First-principles data

## monoclinic In₃TeSeS (space group Cm), neutral Te(S) (site 1 of 2), 36-atom cell
PBE+D3(BJ) results
average outward movement of the atoms coordinating the defect site: 0.103 Å
maximum host-atom displacement: 0.136 Å

## Cd4SSe3 (space group P3m1), neutral Cd vacancy (site 3 of 4), 32-atom cell, from the pure elements
PET-OMat-S (machine-learned potential) results
ΔE_f: 3.0 eV

## ilmenite MgSnO₃, neutral V(Mg), 40-atom cell, from the pure elements
PET-OMat-S (machine-learned potential) results
ΔE_f: 8.9 eV

## orthorhombic ZrSe₂ (space group Pca2₁), Y(Zr), 1 in 8
GGA-PBEsol results
a-axis length: 6.661 Å
b lattice parameter: 6.342 Å
unit-cell parameter c: 6.458 Å
average distance from the dopant site to its 7 nearest neighbors: 2.846 Å
atomic volume change ΔΩ/Ω_0: 1.585 %

## Al₃GaTe₂Se₂, sheet
GGA-PBEsol results
mixing energy relative to isostructural Al₂TeSe and Ga₂TeSe sheets: 9.738 meV/atom

## PbSnO2 (space group I-4m2)
HSE06 results
calculated widest gap in the density of states around E_F: 1.170 eV
calculated energy separation between the highest filled and lowest empty states: 1.170 eV

## NaCl-type KI
GGA-PBE results
average volume per atom: 46 Å3/atom
experiment: volume 43.78 Å³/atom (diffraction)

## tetragonal LaPt₂Si₂ (space group I4/mmm)
GGA-PBEsol results
density of states within about 0.4 eV of the Fermi energy: 0.603 states/eV per atom

## Y2C, (11-20) film, about 7 Å thick, with Lu for the outermost Y
r2SCAN+rVV10 results
work function φ: 3.0 eV

## cubic SnS₂ (space group Fd3̄m), (001) surface plane, 5.2 Å film
GGA-PBE results
remark: doubtful: it includes the strain energy of another functional's geometry
surface energy γ: 0.3 J/m2

## trigonal ordered Ga₀.₇₅Al₀.₂₅N (space group P3m1)
MACE-MPA-0 (machine-learned potential) results
average volume per atom: 11 Å3/atom

## alpha-cristobalite SiO₂ (space group P4₁2₁2), (100) surface plane, 7.6 Å film
GGA-PBEsol results
nearest-neighbor distance averaged over all atoms: 1.624 Å
separation of the film's two opposite outermost atomic planes: 4.578 Å
min. internuclear distance: 1.618 Å